Calculated properties

Crystal, Space group, Case, Method, Remark, Result, experimental value
intermetallic Ti4CoSn, P4/mcc, "(101) facet, d_slab = 4.0 Å", r²SCAN+rVV10, -, surface energy 1.80 J/m2, -
intermetallic Ca2MgCu4, I4/mcm, -, PBEsol, without LO-TO splitting, ω_max(Γ) 260 cm-1, -
CsTiSeS2, P-1, "(100) facet, d_slab = 21.5 Å", GAM, -, conduction band minimum below the vacuum level 4.02 eV, -
MgCd4S3Te2, I-4m2, "(100) facet, d_slab = 4.3 Å", HSE12s, -, conduction band minimum below the vacuum level 3.54 eV, -
rubidium tin arsenide Rb2SnAs2, Ibam, "P-for-As substitution, 1/12 substitution", HSE06, -, "unit cell dimension a 7.529 angstrom; lattice parameter b 14.07 angstrom; lattice constant c 6.963 angstrom; ⟨dNN⟩ (dopant site, 2-fold coordination) 2.542 angstrom; atomic volume change ΔΩ/Ω0 -0.621 %", -
intermetallic NiAg2Zn5, I4/mmm, -, PBEsol, without LO-TO splitting, ω_max(Γ) 207 cm-1, -
CaMg6VO8, P4/mmm, "neutral Mg vacancy (site 1 of 3), 32-atom cell", SCAN0, doubtful, calculated widest DOS gap near the Fermi level EF 3.694 eV; calculated highest occupied to lowest unoccupied eigenvalue gap 3.694 eV, -
Ni2CoIn2, P-3m1, -, SOGGA11, -, net magnetization 0.42 μB/atom, -
Co8NiB2Si4, I-42m, "neutral Ni-on-Co antisite defect, 30-atom supercell, elemental reference states", SevenNet-l3i5 (machine-learned potential), -, formation energy -0.06 eV, -
PbZnSeTe, -, "In-for-Pb substitution in a sheet, 1/9 substitution", HISS, doubtful, VBM depth below vacuum 6.04 eV, -
Sb4SeTe5, Imm2, -, MACE-MPA-0 (machine-learned potential), -, lowest zone-center optical phonon frequency (negative if imaginary) -44.60 cm-1, -
Mg3Pd3Ga2, Cmcm, "(110) surface, 7.7 Å film", r²SCAN+rVV10, -, calculated Eg 0.00 eV, -
S, P3221, -, r²SCAN+D3(BJ), -, volume 25.0 Å³ per atom, "S (Fddd): volume 25.76 Å³/atom (298 K, diffraction)"
KGeF2Cl, P21/m, -, SevenNet-0+D3(BJ) (machine-learned potential), -, volume 21.6 Å³ per atom, -
intermetallic IrNi5, P-62m, -, HSE03, -, D(E) averaged from about 0.2 eV below to about 0.2 eV above EF 0.472 states/eV per atom; spin polarisation near the Fermi level -54.16 %; largest atomic spin magnetic moment 0.966 μB, -
TiNb3C2N2, I4/mmm, "Mo-for-Nb substitution (next to 2 C and 4 N), 1/12 substitution", HISS, doubtful: the cell isn't fully relaxed, D(E) averaged from about 0.4 eV below to about 0.4 eV above EF 0.252 states/eV per atom, -
La2Ru2Al, Immm, "(100) surface, 8.0 Å film", PBEsol, -, surface energy 1.20 J/m2, -
CuClI, P-1, -, PBEsol, -, calculated Eg 0.00 eV, -
lithium lanthanum tantalum oxide LiLa2TaO6, R-3, -, PBEsol, -, formation energy -3.17 eV/atom, -
gold indium antimonide Au3In4Sb2, P3m1, "Zn-for-Au substitution (next to 7 In and 1 Sb), 1/12 substitution", r²SCAN+rVV10, doubtful, ΔE_sub 0.81 eV, -
La3Si2C2, I4/mmm, "(100) facet, d_slab = 3.8 Å", vdW-DF3-opt1, -, work function Φ 2.67 eV, -
AgBiF5, C2/c, "Au substituting for Ag, 1 in 4", HSE06, doubtful: the cell isn't fully relaxed, ΔE_sub -0.93 eV, -
intermetallic Au3Ag4Sn2, C2/m, -, r²SCAN+SOC, doubtful: it includes the strain energy of another functional's geometry, formation energy -0.02 eV/atom, -
intermetallic MoPtPdNi, P4mm, "neutral Pt-on-Ni antisite defect, supercell size: 32 atoms", r2SCAN, -, average outward breathing displacement of the defect's nearest neighbours 0.042 angstrom; largest displacement of a host atom 0.067 angstrom, -